DFT results

Task: estimate the DFT-PBE result for Sn$_{3}$Ge$_{2}$Si in Imm2, #44.
Answer: calculated band gap 0.00 eV

Q: What does DFT-PBE give for titanium orthosilicate in P2, #3?
A: The minimum first-shell coordination distance d$_{min}$ of Si is 1.630 Å and the maximum first-shell bond length around silicon is 1.637 Å.

Task: estimate the DFT-HSE06 result for an isolated sheet of GeSb$_{2}$S$_{4}$ (remark: doubtful).
Answer: electron affinity (EA) 4.90 eV

Q: What does DFT-r2SCAN give for In$_{3}$GaTe$_{2}$Se$_{2}$ in F222, #22 (uniaxially strained by -1% along [001])?
A: The cell parameter a is 7.036 Å, the lattice constant b is 11.62 Å, the lattice constant c is 11.67 Å, the density ρ is 5.761 g cm⁻³, the average distance from each atom to its closest neighbor is 2.890 Å and the minimum first-shell coordination distance d$_{min}$ of In is 2.630 Å.

Task: estimate the PBE+D3(BJ) result for AlB$_{3}$P$_{4}$ in Pmm2, #25 (at a pressure of 1.5 GPa) (remark: without LO-TO splitting).
Answer: maximum zone-center phonon frequency (no LO-TO splitting) 1027 cm⁻¹

Task: estimate the PET-OMAD-S (machine-learned potential) result for ordered Sn$_{0.25}$Si$_{0.75}$ in P$\bar{4}$m2, #115.
Answer: lowest zone-center optical phonon frequency (negative if imaginary) 84.48 cm⁻¹

Q: What does RPBE+D3 give for Be$_{2}$BiBr in P3m1, #156?
A: The V/N is 24.8 Å³/atom.

Q: What does PBE+D3 give for bismuth telluride in R$\bar{3}$m, #166?
A: The calculated band gap is 0.24 eV.
In the lab, it shows a band gap of 0.15 eV (rhombohedral tetradymite, spectroscopy).

Task: estimate the PET-MAD-S 1.6 (machine-learned potential) result for NbMoN2 in P-3m1 (-1% biaxial strain in the (10-10) plane).
Answer: V/N 10.3 Å³/atom

Q: What does DFT-PBE give for empressite (AgTe)?
A: The m$_{e}$* is 0.20 m_e.

Task: estimate the DFT-PBE result for GaAlNAs in P3m1.
Answer: V/N 16.6 Å³/atom

Q: What does PW91 give for tetragonal barium cobalt molybdenum oxide Ba2CoMoO6 in P4/mmm?
A: The density of states within about 0.2 eV of the Fermi energy is 0.366 states/eV per atom, the spin polarization near E$_{F}$ is -61.75 % and the largest single-site spin moment (m$_{max}$) is 2.386 Bohr magnetons.
Experiment gives Ba2CoMoO6 (Fm-3m) an ordered moment of 2 μB (for Co, 4 K, neutron diffraction).

Task: estimate the DFT-r2SCAN result for Cs$_{4}$Mg$_{3}$CoF$_{12}$ in R$\bar{3}$m, #166.
Answer: largest single-site spin moment (m$_{max}$) 2.740 Bohr magnetons

Q: What does SevenNet-l3i5 (machine-learned potential) give for bismuth in Im$\bar{3}$m, #229?
A: The energy relative to the Pm$\bar{3}$m phase is 85.27 meV/atom.

Task: estimate the DFT-HSE06 result for Bi$_{2}$Mn$_{2}$O$_{3}$Se$_{2}$ in I4/mmm, #139 (remark: not the ground state).
Answer: largest single-site spin moment (m$_{max}$) 3.971 Bohr magnetons

Q: What does PBE+D3(BJ) give for Ga4TeSeS2 in P3m1 (-0.8% biaxial strain in the (0001) plane) (remark: without LO-TO splitting)?
A: The maximum zone-center phonon frequency (no LO-TO splitting) is 334 cm⁻¹.

Task: estimate the PET-OMat-S (machine-learned potential) result for an isolated sheet of Pb$_{2}$Sn$_{2}$I$_{7}$Br (in-plane ε$_{xx}$ = ε$_{yy}$ = +2%).
Answer: E(ε) − E(0) 2.760 meV/atom and avg. in-plane σ$_{2D}$ (tension > 0) 0.348 N/m

Q: What does MACE-MPA-0 (machine-learned potential) give for InAuSb2 in C2/m?
A: The lowest zone-center optical phonon frequency (negative if imaginary) is 29.45 cm⁻¹.

Task: estimate the DFT-HSE06 result for Mg$_{2}$SnS$_{3}$ in P$\bar{3}$m1, #164.
Answer: calculated band gap 1.55 eV

Q: What does optB88-vdW give for AgCrO2 in C2/m (-3% biaxial strain in the (100) plane, other dimensions held)?
A: The magnetization M is 0.00 μ_B/atom.

Task: estimate the DFT (LDA) result for rutile NbO2 in P42/mnm.
Answer: density of states within about 0.2 eV of the Fermi energy 0.496 states/eV per atom

Task: estimate the DFT-PBE result for ZrCrTl in P6$_{3}$/mmc, #194.
Answer: cell parameter a 4.803 Å and lattice constant c 6.086 Å

Q: What does DFT-PBEsol give for LuScSi$_{2}$O$_{7}$ in C2, #5 ((001) plane strained biaxially by +3%)?
A: The maximum first-shell bond length around silicon is 1.647 Å and the strain perpendicular to the (001) plane is -3.140 %.

Task: estimate the DFT-PBE result for Sb$_{2}$AsPO$_{10}$ in C2, #5 (uniaxially strained by -1.5% along [001]).
Answer: cell parameter a 6.843 Å, lattice constant b 8.496 Å, lattice constant c 7.081 Å, density ρ 4.539 g cm⁻³, average distance from each atom to its closest neighbor 1.719 Å and minimum first-shell coordination distance d$_{min}$ of As 1.707 Å

Task: estimate the WC result for hafnium germanate in R$\bar{3}$m, #166.
Answer: calculated minimum direct band gap 1.953 eV

Q: What does DFT (LDA) give for MnPtSe$_{2}$ in P$\bar{3}$m1, #164?
A: The density of states within about 0.4 eV of the Fermi energy is 0.710 states/eV per atom and the largest single-site spin moment (m$_{max}$) is 2.958 Bohr magnetons.

Q: What does PET-MAD-S 1.6 (machine-learned potential) give for Mg5ZnO6 in P31m (+2% biaxial strain in the (10-10) plane)?
A: The E(ε) − E(0) is 5.262 meV/atom and the avg. in-plane stress (+ = tension) is 3.663 GPa.

Q: What does vdW-DF give for Al$_{2}$Se$_{2}$Te in R$\bar{3}$m, #166?
A: The formation enthalpy is -0.71 eV/atom.

Task: estimate the DFT-r2SCAN result for MgGeO$_{2}$ in P4mm, #99 (remark: doubtful: it includes the strain energy of another functional's geometry).
Answer: formation enthalpy -1.75 eV/atom

Q: What does SevenNet-l3i5+D3(BJ) (machine-learned potential) give for ScLuAl$_{2}$O$_{6}$ in I$\bar{4}$2m, #121?
A: The V/N is 9.6 Å³/atom.

Task: estimate the DFT-r2SCAN result for RuCoPtNi in Pmm2, #25 (remark: doubtful: it includes the strain energy of another functional's geometry).
Answer: formation enthalpy 0.07 eV/atom

Task: estimate the HSE06@PBE result for a sheet of Mg2GeBr6 (on the lattice of Mg2SnBr6).
Answer: IP 7.11 eV